## ordered CdS0.25Se0.25Te0.5 [P3m1]
Stillinger-Weber (force field) results
B_0: 48 GPa

## As2 Ga2 In5 P5 [R3m], under 3 GPa pressure
HISS+SOC results
calculated energy band gap: 1.28 eV

## Ba1 Br6 Cs1 K1 Mn1 [P3m1]
DFT-r2SCAN results
remark: doubtful: the cell and its end members may not have kept one structure
Cs2BaMnBr6–K2BaMnBr6 mixing energy (P-3m1 endmembers as reference): 1.135 meV per atom

## Lu1 Ni1 Zn1 [P-62m]
DFT-PBEsol results
cell volume per atom: 16.3 Å^3/atom

## ordered Hg0.8Cd0.2S [I-4m2]
DFT-PBEsol results
formation energy from the elements: -0.26 eV/atom

## B2NP [P3m1]
MN15-L results
electron effective mass m*: 0.38 m_0

## Ba2La2Ag2SeS5 [Cm]
MACE-MPA-0 (machine-learned potential) results
cell volume per atom: 27.4 Å^3/atom

## As2 Be1 Rb4 [R-3m]
SevenNet-l3i5 (machine-learned potential) results
C44: 2.83 GPa
Poisson's ratio (Hill): 0.337
longitudinal acoustic velocity (polycrystalline average): 2.571 km/s
speed of sound (shear waves, polycrystal): 1.274 km/s
Debye temperature Θ_D from the average sound velocity: 123.8 K

## Mo2 Ta3 [R-3m]
SevenNet-0 (machine-learned potential) results
G_H: 34.42 GPa
polycrystalline Young's modulus (Hill): 98.37 GPa
C11: 271.1 GPa
C12: 204.2 GPa
C13: 207.3 GPa
C33: 293.9 GPa

## Ba1 La2 Se3 [P-3m1]
DFT-HSE06 results
formation energy from the elements: -2.22 eV/atom

## ordered Hg0.75Zn0.25S0.75Se0.25 [P3m1], cell parameters taken from Cd3ZnS3Se
DFT-r2SCAN results
mean distance to the closest neighbouring atom: 2.475 Å
⟨d⟩ from the Hg site to its 4 NNs: 2.566 Å

## MgSc2Cd [Fm-3m]
MS-PBEl results
DOS within ~0.2 eV of E_F: 0.981 states/eV per atom
⟨v_F⟩: 2.546 10⁵ m/s

## Mo1 Nb2 Ta1 [Immm]
DFT (LDA) results
DOS within ~0.2 eV of E_F: 0.946 states/eV per atom
⟨v_F⟩: 4.741 10⁵ m/s

## SrPbSn2O6 [Imm2]
DFT-PBEsol results
isotropically averaged refractive index n(λ → ∞): 2.308

## ordered Sn0.25Ge0.625Si0.125 [P3m1]
DFT-r2SCAN results
cell volume per atom: 25.4 Å^3/atom

## As3 B7 P2 Sb2 [R3m], (11-20) in-plane biaxial strain of +3.6%, no out-of-plane cell relaxation
DFT-r2SCAN results
calculated lowest direct band-gap energy E_dir: 1.101 eV

## Ag2 La1 Pd1 [R3m]
optB88-vdW results
DOS within ~0.2 eV of E_F: 0.476 states/eV per atom
⟨v_F⟩: 5.328 10⁵ m/s

## Al2 O3 S5 W2 [Imm2]
DFT-PBEsol results
formation energy from the elements: -1.27 eV/atom

## Bi1 Br6 Mg1 Tl1 [P312]
DFT-HSE06 results
calculated lowest direct band-gap energy E_dir: 3.962 eV
m_h* (harmonic average over directions): 1.825 m_0

## 8H-SiC, (0001)-plane biaxial strain: +1%
DFT-r2SCAN results
minimum optical phonon frequency ω_min at the Γ point (imaginary modes negative): 115.2 cm⁻¹
orientation-averaged phonon thermal conductivity at room temperature: 306.8 W/(m·K)
κ_L (⊥ c, 300 K): 344.6 W/(m·K)
κ_L,c(300 K): 231.2 W/(m·K)
orientation-averaged phonon thermal conductivity at room temperature for isotopically pure material: 342.8 W/(m·K)
observed: unstrained SiC (4H, P63mc): thermal conductivity 471 W/(m K) (single crystal, in the basal plane, 300 K, semi-insulating); unstrained SiC (6H, P63mc): thermal conductivity 273 W/(m K) (single crystal, along c, 300 K, semi-insulating); unstrained SiC (phase not stated): thermal conductivity 4.9 W/(cm K) (substrate)

## Ag1 Mg1 Sc1 Te3 [Cm]
DFT-PBEsol results
lattice parameter a: 14.88 Å
lattice constant b: 4.593 Å
lattice parameter c: 6.395 Å
calculated density: 4.698 g cm⁻³
mean distance to the closest neighbouring atom: 2.753 Å
mean nearest-neighbour (NN) distance of magnesium for a coordination number of 4: 2.793 Å

## ordered NiSn1.25Ge0.75 [P-43m], +0.8% [001] uniaxial strain
PBEsol+DMFT results
largest long-lived d-shell local moment in the paramagnetic state: 0.042 μ_B
maximum instantaneous local moment of a d shell: 0.955 μ_B
mass enhancement m*/m: 1.133

## Nb2CuC MAX phase
SevenNet-l3i5 (machine-learned potential) results
cell volume per atom: 14.4 Å^3/atom

## Ca1 I4 Li2 [C2/m]
r2SCAN+D3(BJ)-ATM results
calculated energy band gap: 4.28 eV

## GaAlAs2 [P2/m], on the lattice of GaAlP2
DFT-HSE06 results
calculated energy band gap: 0.53 eV

## CsRbH2S2 [Pm]
DFT-r2SCAN results
minimum optical phonon frequency ω_min at the Γ point (imaginary modes negative): 27.39 cm⁻¹
mean electronic dielectric constant ε_∞: 2.667
isotropically averaged refractive index n(λ → ∞): 1.633

## Cu1 La1 Pd1 Zn1 [R3m], (11-20)-plane biaxial strain: -3.6%
HISS results
DOS within ~0.2 eV of E_F: 0.439 states/eV per atom
⟨v_F⟩: 6.350 10⁵ m/s
mean biaxial stress (tension positive): -5.179 GPa

## Ba3 La1 O9 Y3 [R3]
DFT-PBEsol results
remark: doubtful: the cell and its end members may not have kept one structure
Ba3Y4O9–Ba3La4O9 mixing energy (R3 endmembers as reference): 1.883 meV per atom

## hcp Ag [P6_3/mmc], (11-20)-plane biaxial strain: +1%
DFT-PBEsol results
calculated energy band gap: 0.00 eV
observed: unstrained Ag (Fm-3m): band gap 0 eV (a metal, no gap)

## Cs1 Fr1 In2 S4 [C2]
vdW-DF-cx results
electron effective mass m*: 0.32 m_0

## Cd4 Sr1 Y1 [I-4m2]
r2SCAN+SOC results
cell volume per atom: 28.2 Å^3/atom

## InVO4 [Cmcm]
DFT-HSE06 results
cell volume per atom: 13.6 Å^3/atom
observed: volume 13.53 Å³/atom (diffraction)